molybdenum dinitride (P63/mmc) (-2.4% [11-20] uniaxial strain) was studied in PET-OMAD-S (machine-learned potential), where its volume equals 9.2 Å^3/atom. Experiment gives Ag4SrSb2 (R-3m) a volume of 23.19 Å³/atom (295 K, diffraction). Ag4SrSb2 (R-3m) was studied in PET-OMat-S (machine-learned potential), where its volume equals 24.0 Å^3/atom. Sn2Te (P63/mmc) was studied in r2SCAN+SOC, where its volume equals 30.5 Å^3/atom. IrNiSi4 (R-3m) was studied in TPSS, where its volume equals 14.3 Å^3/atom. LaAuGa2 (R-3m) (-1.5% biaxial strain in the (0001) plane) was studied in AM05, where its volume equals 21.1 Å^3/atom. Within LDA, TaAg2Cu3 (P4mm) (external pressure of 16 GPa) is found to have a volume of 12.7 Å^3/atom. Be3Zn2O5 (R3m) was studied in r²SCAN, where its volume equals 8.7 Å^3/atom. TiPtAu (P4/nmm) was studied in MACE-MPA-0 (machine-learned potential), where its volume equals 16.6 Å^3/atom.